DFT results

Sc2TeS (R-3m, #166)
functional: r2SCAN
formation energy: -1.74 eV per atom

BaSr2ZrAl2O9 (P-3m1, #164), biaxial ε∥ = +1%, (0001) plane
functional: LDA
density of states within about 0.4 eV of the Fermi level: 0.635 states/eV per atom

MoPt4 (I4/m), +1% biaxial strain in the (001) plane
functional: MEAM (force field)
remark: without LO-TO splitting
highest zone-center phonon frequency: 179 cm⁻¹

NbNi2 (Fmmm, #69)
functional: PET-OMat-S (machine-learned potential)
volume: 13.3 Å³ per atom

Hf2SnS4Te2 (Cm, #8)
functional: r2SCAN
density of states within about 0.4 eV of the Fermi level: 0.188 states/eV per atom

4H hexagonal Ag, ε_[11-20] = +1.2%, uniaxial
functional: TM
volume: 16.9 Å³ per atom
expt.: unstrained Ag (P63/mmc): volume = 18.04 Å³/atom (diffraction)

CsCl-type CsI, at 2 gigapascals
functional: r2SCAN
shear modulus (Hill average): 11.81 GPa
Young's modulus (Hill average): 30.00 GPa
elastic constant C11: 34.96 GPa
elastic constant C12: 15.18 GPa
elastic constant C44: 13.29 GPa
expt.: CsI (CsCl structure, Pm-3m) at ambient pressure: C11 = 24.6 GPa (298 K, adiabatic); CsI (CsCl type, Pm-3m) at ambient pressure: shear modulus = 7.3 GPa; CsI (Pm-3m) at ambient pressure: C12 = 6.664 GPa (300 K), C44 = 8.25 GPa (single crystal, 4.2 K); CsI (cubic, Pm-3m) at ambient pressure: Young's modulus = 18 GPa (polycrystal, 293 K)

CaMg3Te4 (P-43m, #215)
functional: PET-OMat-S (machine-learned potential)
bulk modulus: 31 GPa

Y4FeRuNi2 (I4/mmm, #139)
functional: RPA@PBEsol
remark: doubtful: it includes the strain energy of another functional's geometry
energy of mixing from Y2RuNi and Y2FeNi in the P4/mmm structure: 29.88 meV/atom

LT-ZrMo2O8, under uniaxial strain of +2% in the [010] direction, other dimensions fixed
functional: PBEsol
remark: without LO-TO splitting
highest zone-center phonon frequency: 997 cm⁻¹

Sr2PdGe (Amm2, #38), in the unit cell of Ba2PdGe
functional: r2SCAN
resistivity at 300 K: 113.4 μΩ cm

MgZn3S4 (P-43m), -4.5% biaxial strain in the (001) plane, other dimensions held
functional: M06-HF
calculated band gap: 8.52 eV
expt.: Zn0.75Mg0.25S (alloy, P63mc): band gap = 3.95 eV (film, 300 K, optical transmission)

NbP2 (C2/m)
functional: HISS
volume: 15.6 Å³ per atom

WRu2Cu (Fm-3m)
functional: r2SCAN
formation energy: 0.06 eV per atom

NaSc2BiO6 (R3, #146), at 4 gigapascals
functional: r2SCAN
lowest optical phonon at the zone centre (negative if imaginary): 157.3 cm⁻¹

Gd3GaC (Pm-3m, #221)
functional: r2SCAN
volume: 23.6 Å³ per atom

CsRbSn2O3 (R-3m, #166), biaxial ε∥ = -1.6%, (10-10) plane
functional: HSE06
lattice constant c: 16.07 Å
density: 4.816 g/cm³
mean distance to the nearest neighbour: 2.349 Å
shortest distance from Sn to its first shell of neighbours: 2.040 Å
longest distance from Sn to its first shell of neighbours: 2.053 Å
strain normal to the (10-10) plane: 0.555 %

AgRbK2OI2 (I4mm, #107)
functional: PBEsol
volume: 33.8 Å³ per atom

CaLa2GeN (P4/mmm, #123), in the unit cell of CaLa2SnN
functional: r2SCAN
mean distance to the nearest neighbour: 2.718 Å
mean distance from the Ge site to its 12 nearest neighbours: 3.567 Å

Fe2Bi2O7 (C2/m)
functional: PBEsol+SOC
largest spin moment on one atom: 2.364 μB
largest orbital moment on one atom, in size: 0.007 μB

BaK2SnS2Se2 (C2, #5)
functional: PET-OMAD-S (machine-learned potential)
formation energy: -1.14 eV per atom

NaAg3ZrSe4 (P-43m)
functional: PET-OMat-S+D3(BJ) (machine-learned potential)
volume: 26.8 Å³ per atom

Ir3Al5 (P2/m, #10)
functional: r2SCAN
density: 9.307 g/cm³
mean distance to the nearest neighbour: 2.494 Å
lattice constant a: 6.617 Å
lattice constant b: 2.896 Å
lattice constant c: 6.738 Å
β of the conventional cell: 100.5 °

CdPbSSe (P-6m2, #187)
functional: r2SCAN+rVV10
calculated smallest direct gap: 0.970 eV